Simulation summary

hexagonal LaMn₃Ge₂ (space group P6₃/mmc, #194)
functional: PET-OMat-S (machine-learned potential)
volume: 17 Å³ per atom

monoclinic Ba₂V₃O₉ (space group P2₁, #4), Bi at the vanadium position (site 3 of 3), sublattice concentration 1/6
functional: SOGGA
net spin moment of the cell: 0.000 μB
largest spin moment on one atom: 0.000 μB

rhombohedral Hf₂V₃Fe (space group R-3m, #166), Zr at the Hf position, sublattice concentration 1/8
functional: HSE06
density of states within about 0.4 eV of the Fermi level: 0.724 states/eV per atom

monoclinic MgY₂ZnCd₃ (space group Cm, #8)
functional: GGA-PBEsol
longitudinal speed of sound in a polycrystal: 3.974 km/s
transverse speed of sound in a polycrystal: 2.078 km/s
elastic Debye temperature: 245.4 K

cubic Li₂PtAl (space group F-43m, #216), (110) face, d_slab = 6.4 Å
functional: HSE06
remark: doubtful: it includes the strain energy of another functional's geometry
surface energy: 1.1 J/m²

tetragonal CaLa₂ThN₄ (space group I4/mmm, #139), (100) face, d_slab = 10.2 Å
functional: HSEsol
calculated smallest direct gap: 1.899 eV

tetragonal V₇Rh (space group I4/mmm, #139), (100) face, d_slab = 4.2 Å
functional: SevenNet-0 (machine-learned potential)
surface energy: 2.8 J/m²

rhombohedral Co₃Ni₂ (space group R-3m, #166)
functional: r²SCAN
energy of formation: 0.0 eV per atom

monoclinic Ta₂Nb₂As₅P₃ (space group Cm, #8), neutral As on the Ta site (next to 4 As, 1 Nb, 4 P and 2 Ta), 36 atoms per supercell, pure elements as reference
functional: GGA-PBEsol
remark: doubtful: it includes the strain energy of another functional's geometry
defect formation energy: 4.1 eV

Rh₂O₃(II), (100) face, d_slab = 14.5 Å
functional: rev-vdW-DF2
electron affinity: 4.5 eV

orthorhombic Cs₂As₃ (space group Fmmm, #69), Sn at the As position (site 2 of 2), sublattice concentration 1/18
functional: SevenNet-l3i5 (machine-learned potential)
substitution energy: 0.5 eV

ilmenite ZnSnO₃, Cd at the Sn position, 7.14% Cd doping
functional: r²SCANh
calculated widest gap near the Fermi level: 1.804 eV
calculated gap between filled and empty levels: 1.312 eV
net spin moment of the cell: 2 μB
largest spin moment on one atom: 0.251 μB
experiment: undoped ZnSnO3 (R-3): optical gap = 3.7 eV (at an unstated temperature, by optical absorption)